Crystal & Space group & Case & Theory & Remark & Calculated E$_g$ [eV] & experimental value \\
\hline
SrCuSn2Si & I4mm & on the lattice of SrPtSn2Si & HSE12s & - & 0.00 & - \\
InLuYF$_7$ & #38 & on the lattice of LuScInF7 & HSE06 & - & 4.75 & - \\
Ag$_2$Y$_2$Ba$_2$SeS$_5$ & #8 & on the lattice of Ba2La2Ag2SeS5 & PBEsol & - & 1.12 & - \\
PtRhTi$_2$Ge$_2$ & #187 & - & HSE06 & - & 0.00 & - \\
Mg$_6$S$_5$Se & #12 & - & HISS & - & 4.10 & - \\
Sn$_7$S$_2$Se$_2$Te$_3$ & #166 & on the lattice of Pb7S2Se2Te3 & HSE12 & - & 0.28 & - \\
SrGeAs2O8 & C2/m & on the lattice of BaGeAs2O8 & HSE06 & - & 4.80 & - \\
CuVTi$_2$ & #131 & on the lattice of Ti2VAu & r2SCAN+SOC & - & 0.00 & - \\
IrMn$_3$ & #221 & - & GAM & - & 0.00 & band gap 0 eV (L12 (AuCu3 type), metallic, no gap) \\
ordered Ga$_{0.5}$Al$_{0.5}$N & #115 & +1.6% biaxial strain in the (001) plane & GW (G0W0 from r2SCAN) & doubtful: the differences between the cells may be largely numerical noise or rounding & 4.22 & - \\
SnC2O4 & C2/c & - & LDA & - & 2.34 & - \\
Cd$_2$BeTe$_3$ & #156 & +2.4% biaxial strain in the (0001) plane & PBEsol+D3(BJ) & - & 1.23 & - \\
AlKTe$_2$ & #15 & - & mBEEF & - & 2.92 & - \\
ZnCu$_2$GeS$_2$Se$_2$ & #42 & on the lattice of Cu2ZnSiS2Se2 & HSE06 & - & 1.26 & ZnCu2GeS2Se2 (alloy, I-4): band gap 1.69 eV (film, external quantum efficiency edge) \\
1T-TiS2 & P-3m1 & +2% uniaxial strain along [11-20] & HSE12s & - & 0.70 & unstrained TiS2 (C6, P-3m1): optical gap 0.7 eV (298 K, Ti1+xS2, x near 0) \\
YSc$_5$O$_9$ & #156 & - & HSE06 & - & 4.99 & - \\
ZnPd$_6$Y & #123 & - & r2SCAN-L & - & 0.00 & - \\
Zn$_2$Si & #225 & +2% biaxial strain in the (001) plane & PBEsol & - & 0.00 & - \\
wakefieldite (yttrium vanadate) & - & - & SG4 & - & 2.91 & optical gap 3.78 eV (at an unstated temperature, by optical absorption, on a single crystal) \\
AuMgCsTe$_2$ & #67 & - & DD-PBE0 & - & 3.20 & - \\
Mg3Zn4S5Se2 & R3m & +3.6% shear strain between [0001] and [11-20] & HSE06 & - & 2.94 & - \\
Cu2In & P4/nmm & - & MS1 & - & 0.00 & - \\
SnInNi$_2$ & #63 & - & HISS & - & 0.00 & - \\
ZrV4W & F-43m & on the lattice of TiV4W & PBEsol & - & 0.00 & - \\